{"formula": "In₂Ga₂STe₃", "sg": "R3m, rhombohedral", "case": "neutral Ga-on-Te antisite defect (GaTe) (next to 6 Ga), supercell of 32 atoms", "xc": "HSEsol", "N(E) within ~0.4 eV of E_F [states/eV per atom]": 0.307}
{"formula": "B20 FeSi", "xc": "PBEsol0", "calculated width of the largest electronic gap close to E_F [eV]": 2.116, "calculated E_gap (HOMO-LUMO) [eV]": 2.116, "measured": "band gap 0.06 eV (electrical transport)"}
{"formula": "RbMgBO₃", "sg": "P2₁3, cubic", "case": "neutral Rb vacancy defect (VRb), supercell of 24 atoms", "xc": "EV93", "spectral reflectance at 589 nm [%]": 3.350, "refractive index at 589 nm": 1.448, "extinction coefficient κ (λ = 589 nm)": 0.013, "refractive index at 193 nm": 1.798, "extinction coefficient κ (λ = 193 nm)": 0.084}
{"formula": "Ti₃CoPd₂", "sg": "P4/mmm, tetragonal", "case": "neutral Co vacancy defect (VCo), supercell of 24 atoms", "xc": "AM05", "remark": "doubtful", "net spin magnetic moment per cell [Bohr magnetons]": 0.032}
{"formula": "Zr₄NbZn₅ (110)", "sg": "P4/mmm, tetragonal", "case": "9.5-Å-thick slab", "xc": "GGA-PBEsol", "WF [eV]": 4.38}
{"formula": "Bi2Sb2Ga2Te9", "sg": "C2/m", "case": "sheet, 2 layers", "xc": "r2SCAN+rVV10", "mean nearest-neighbour (NN) spacing [Å]": 2.874, "geometric thickness (center to center of the outermost atoms) [Å]": 18.22, "mean interlayer spacing ⟨d⟩ [Å]": 10.45}
{"formula": "NiZrP₂ (100)", "sg": "P4/nmm, tetragonal", "case": "3.6-Å-thick slab", "xc": "GGA-PBEsol", "N(E) within ~0.2 eV of E_F [states/eV per atom]": 0.526}
{"formula": "CaVAs2O8", "sg": "C2/m", "xc": "r²SCAN", "maximum local spin moment [Bohr magnetons]": 0.990}
{"formula": "RbCl₂", "sg": "I4/mmm, tetragonal", "case": "F dopant on a Cl site (FCl) (6-fold site), 1 of 20 replaced", "xc": "DD-r2SCANH", "calculated width of the largest electronic gap close to E_F [eV]": 5.029, "calculated E_gap (HOMO-LUMO) [eV]": 5.029}
{"formula": "In₂GeSTe₂", "sg": "P3m1, trigonal", "case": "neutral Te vacancy defect (VTe) (next to 6 In), 24 atoms per supercell, pure elements as reference", "xc": "GGA-PBEsol", "formation energy E_f [eV]": 0.91}
{"formula": "Rb2K2Mg4Bi3Sb", "sg": "I4mm", "xc": "GGA-PBEsol", "transverse wave speed c_T in a polycrystalline solid [km/s]": 1.706, "θ_D from elastic constants [K]": 174.4}
{"formula": "Re2SeTe3", "sg": "P-1", "case": "sheet, 1 layer", "xc": "r2SCAN+rVV10", "ionization potential [eV]": 4.96}